[PET-OMat-S (machine-learned potential)] HfRuNiAl in No. 216: longitudinal speed of sound in a polycrystal = 4.787 km/s, transverse speed of sound in a polycrystal = 2.103 km/s, elastic Debye temperature = 288.0 K
[DFT-LDA] AlB2P3 in No. 156, +0.75% strain applied along the [0001] axis: volume = 14.0 Å³ per atom
[EV93] defect chalcopyrite manganese thiogallate: largest spin moment on one atom = 4.325 μB
[HSE06 hybrid DFT] Cu4Fe2SiGeS8 in No. 6: theoretical band gap = 1.97 eV
[r2SCAN meta-GGA] LaLuO3 in Pnma, +2% uniaxial strain along [100], other dimensions held: mean distance to the nearest neighbour = 2.251 Å, shortest distance from O to its first shell of neighbours = 2.215 Å, longest distance from O to its first shell of neighbours = 2.555 Å
[HSE06+BSE] Mg3ZnSi2O8 in No. 8, +3% strain applied along the [001] axis: binding energy of the lowest direct exciton = 0.653 eV, refractive index at 589 nm with excitons = 1.857
[GGA-PBEsol] BaMg2SbBi in No. 8 (remark: doubtful): mean electronic relative permittivity = 11.79, long-wavelength refractive index (mean over directions) = 3.434
[r2SCAN meta-GGA] SrCuN in No. 131 (remark: doubtful): formation energy = -0.55 eV per atom
[GGA-PBEsol] Mg2Zn4S2TeSe3 in No. 5: bulk modulus = 59 GPa
[TM] SiSn in No. 187, (0001)-plane biaxial strain: -2%: volume = 25.7 Å³ per atom
[HSE06+D3] SrO4Br2 in No. 68: theoretical band gap = 3.51 eV
[r2SCAN meta-GGA] CaAl2As2 in No. 166: lattice constant a = 3.976 Å, lattice constant c = 25.51 Å, density = 3.478 g/cm³, mean distance to the nearest neighbour = 2.615 Å
[r²SCAN+D3(BJ)+SOC] Se in R-3: volume = 27.4 Å³ per atom; vs experiment: volume = 27.51 Å³/atom (diffraction)
[r2SCAN meta-GGA] Sc2PbTiO6 in No. 146, (0001)-plane biaxial strain: +3.6%: lowest optical phonon at the zone centre (negative if imaginary) = 69.11 cm⁻¹, mean electronic relative permittivity = 5.623, long-wavelength refractive index (mean over directions) = 2.371, birefringence (extraordinary less ordinary index) = -0.128
[TASK] Ba2SrIn2O6 in No. 12: theoretical smallest direct gap = 3.043 eV
[vdW-DF3-opt2] Cu6Se3S in No. 146: density of states within about 0.4 eV of the Fermi level = 0.668 states/eV per atom, energy of mixing from Cu3S2 and Cu3Se2 in the R32 structure = 3.041 meV/atom